At the MS2 level, Pd2TeSe3 [P21] (-0.75% biaxial strain in the (010) plane) shows a DOS within ~0.4 eV of EF of 0.559 states/eV per atom. At the LDA level, HfW3Mo2N6 [P-3m1] shows a DOS within ~0.4 eV of EF of 0.383 states/eV per atom. At the PBEsol level, Ba2FeTaO6 [P4/mmm] (nonmagnetic calculation) (remark: doubtful) shows a DOS within ~0.4 eV of EF of 0.598 states/eV per atom. At the r2SCAN level, Ti6AlSiC4 [P-6m2] (biaxially strained by +3% in the (0001) plane) (remark: doubtful: the average over energy may be far from the value at the Fermi level itself, and can even change the other way) shows a DOS within ~0.4 eV of EF of 0.302 states/eV per atom. At the revTPSS level, Co2Pd3Si10 [I4/mmm] (on the lattice of Co2Ni3Si10) shows a DOS within ~0.4 eV of EF of 0.149 states/eV per atom. According to PBEsol, PtNiAu2 [P2/m] (remark: doubtful) has a DOS within ~0.4 eV of EF of 0.942 states/eV per atom and an electron spin polarization in an energy window around EF of -13.38 %. According to WC, Nb3VO8 [C222] has a DOS within ~0.4 eV of EF of 0.303 states/eV per atom, an electron spin polarization in an energy window around EF of -10.91 % and a largest local spin magnetic moment μ_spin of 0.877 Bohr magnetons. According to WC, Mn2PdZn [P4/mmm] has a DOS within ~0.4 eV of EF of 0.805 states/eV per atom and a largest local spin magnetic moment μ_spin of 3.648 Bohr magnetons. Experimentally, TiAu (orthorhombic Pmma) at ambient pressure has an ordered moment of 0.15 μB (for Ti, neutron diffraction). At the PBE level, TiAu [Pmma] (at p = 9 GPa) shows a DOS within ~0.4 eV of EF of 0.988 states/eV per atom, an electron spin polarization in an energy window around EF of 5.83 % and a largest local spin magnetic moment μ_spin of 0.409 Bohr magnetons. According to PBE, Ta7NbC8 [C2/m] (+2% biaxial strain in the (001) plane) has a DOS within ~0.4 eV of EF of 0.336 states/eV per atom, a strain-induced change in total energy of 17.20 meV/atom and a mean in-plane stress σ∥ (positive = tensile) of 11.96 GPa. At the PBE level, TaNb3Se8 [P2/m] (biaxially strained by +1% in the (100) plane) shows a DOS within ~0.4 eV of EF of 0.646 states/eV per atom. At the PBE level, TaCuAl10 [R-3] shows a DOS within ~0.4 eV of EF of 0.426 states/eV per atom. According to rev-vdW-DF2, WTiMo2Se8 [Pm] has a DOS within ~0.4 eV of EF of 0.423 states/eV per atom. At the GFN1-xTB (tight binding) level, Mo3VS8 [Pmm2] (+1% biaxial (010) strain at constant perpendicular cell length) (remark: doubtful: it relaxed to a cell whose proportions differ from the given one's by over 8%) shows a DOS within ~0.4 eV of EF of 0.486 states/eV per atom, a strain-induced change in total energy of 1.850 meV/atom and a mean in-plane stress σ∥ (positive = tensile) of 1.552 GPa. At the r2SCAN level, TaAl5 [R-3c] (uniaxial [0001] strain of +0.75%) shows a DOS within ~0.4 eV of EF of 0.258 states/eV per atom. At the r2SCAN+rVV10 level, TaMoS4 [P-3m1] (biaxially strained by +1.6% in the (10-10) plane) shows a DOS within ~0.4 eV of EF of 0.304 states/eV per atom. At the PBE level, Fe5CoB6 [Amm2] shows a DOS within ~0.4 eV of EF of 0.744 states/eV per atom, an electron spin polarization in an energy window around EF of -43.02 % and a largest local spin magnetic moment μ_spin of 1.460 Bohr magnetons. At the revPBE level, skutterudite NiSb3 (constrained to the RhSb3 lattice) shows a DOS within ~0.4 eV of EF of 0.532 states/eV per atom. According to SCAN, TiNb2TaO8 [Pm] (biaxially strained by +1.6% in the (010) plane) has a DOS within ~0.4 eV of EF of 0.449 states/eV per atom. At the LDA level, Ca3CdCu2O6 [P2/m] shows a DOS within ~0.4 eV of EF of 0.131 states/eV per atom. At the PBE level, TaSiC2 [P3m1] (+1.5% biaxial strain in the (0001) plane, other dimensions held) (remark: doubtful) shows a DOS within ~0.4 eV of EF of 0.193 states/eV per atom. At the LDA level, GeBi2Ga2Se7 [P-3m1] shows a DOS within ~0.4 eV of EF of 0.185 states/eV per atom. According to LDA, Ge2BiSb3Te8 [R3m] (+1% biaxial (0001) strain at constant perpendicular cell length) has a DOS within ~0.4 eV of EF of 0.401 states/eV per atom. According to PBE, Hf3VO8 [Cmmm] (remark: doubtful) has a DOS within ~0.4 eV of EF of 0.205 states/eV per atom and an electron spin polarization in an energy window around EF of 99.69 %.